r²SCAN predicts that GaAl2As3 (space group #157) (remark: without LO-TO splitting) has a top zone-centre optical mode of 360 1/cm.

PBEsol predicts that TaNb3SbN3 (space group #8) has a frequency of the lowest Γ-point optical mode (negative values denote imaginary frequencies) of 83.84 1/cm.

HISS+SOC predicts that Y2SiMoO8 (space group I-4) (-1.2% biaxial strain in the (001) plane) has a computed smallest valence-to-conduction band gap at the same k-point of 4.594 eV.

rVV10 predicts that BP (space group #187) (-1% uniaxial deformation along [1-100]) has a V/N of 16.4 A^3/atom. In experiments on unstrained BP (F-43m), the volume is 11.68 Å³/atom (diffraction).

HSE06 gives CoPt3 (space group C2/m) (+1.2% biaxial strain in the (001) plane) a computed band gap of 0.00 eV.

PET-OMat-S (machine-learned potential) predicts that ordered In0.25Ga0.75P (space group #160) has a ΔEf of -0.35 eV atom⁻¹.

GW (G0W0@LDA) gives CuBC4N4 (space group #215) a computed band gap of 5.22 eV.

r²SCAN gives wurtzite BeO (space group P63mc) (-0.75% uniaxial strain along [0001]) (remark: without LO-TO splitting) a top zone-centre optical mode of 893 1/cm. In the lab, unstrained BeO (bromellite, P63mc) shows a highest zone-centre phonon of 1097 cm⁻¹ (Raman).

r²SCAN gives ordered Sn0.5Ge1.5C (space group #156) (external pressure of 2.5 GPa) a volumetric strain of -2.286 %.

PBEsol gives NiCuZnAl (space group #35) a V/N of 12.1 A^3/atom.

HSE06 gives gamma′-Ni3Al (space group #221) ((001)-plane biaxial strain: +1.6%) a frequency of the lowest Γ-point optical mode (negative values denote imaginary frequencies) of 205.6 1/cm.

HSE06 predicts that GePb2Si2C4Sn (space group #1) (+1% uniaxial deformation along [001]) has a frequency of the lowest Γ-point optical mode (negative values denote imaginary frequencies) of 91.47 1/cm.

PBEsol predicts that Ga3SnCN3 (space group #6) has a bulk modulus B0 of 167 GPa.

HSE06 predicts that TiGeO4 (space group #119) has a V/N of 10.9 A^3/atom.

PBEsol gives KAgCdSeS (space group P-1) an average ε∞ of 5.348 and a directionally averaged long-wavelength refractive index of 2.313.

HSE06 gives BaLa2Zn3 (space group P4/mmm) a ΔEf of -0.27 eV atom⁻¹.

mBEEF predicts that Zr3TiSe2Te6 (space group #10) (under biaxial strain of +2% in the (001) plane, other dimensions fixed) has a DOS near EF (about ±0.4 eV) of 0.288 states/eV per atom.

PET-OMat-S (machine-learned potential) gives In3Al2AsSb4 (space group R3m) a C44 of 19.32 GPa, a polycrystalline Poisson's ratio ν (Hill average) of 0.289, a Vickers hardness HV from an empirical formula of 3.232 GPa, a polycrystalline P-wave velocity of 3.837 km/s, a vt (polycrystal) of 2.089 km/s and a Debye temperature from elastic constants of 217.3 K.

r²SCAN predicts that TaGa (space group #63) has a DOS near EF (about ±0.2 eV) of 0.214 states/eV per atom, a Fermi-surface average of vF of 5.086 10⁵ m/s, a directionally averaged bare plasma frequency of 3.400 eV and a ⟨ρλ⟩ (orientational average) of 26.95 10⁻¹⁶ Ω m².

HSE06 gives ScZr4 (space group #87) a DOS near EF (about ±0.2 eV) of 1.202 states/eV per atom, a G_VRH of 34.12 GPa, a Hill Young's modulus EH of 90.01 GPa, a C11 of 123.8 GPa, a C12 of 63.40 GPa and a C13 of 65.51 GPa.

optB86b-vdW predicts that RbMgAuSe2 (space group #13) has a V/N of 27.7 A^3/atom.

SevenNet-l3i5+D3(BJ) (machine-learned potential) gives CsGaSbH (space group #156) a G_VRH of 11.23 GPa, a Hill Young's modulus EH of 29.58 GPa, a C11 of 44.44 GPa, a C12 of 17.41 GPa, a C13 of 19.57 GPa and a C33 of 40.95 GPa.

PBEsol gives Mg6AuAg (space group I4/mmm) a bulk modulus B0 of 50 GPa.

MACE-MPA-0 (machine-learned potential) predicts that InScAl3N5 (space group #160) (+1.2% uniaxial deformation along [0001]) has a V/N of 12.6 A^3/atom.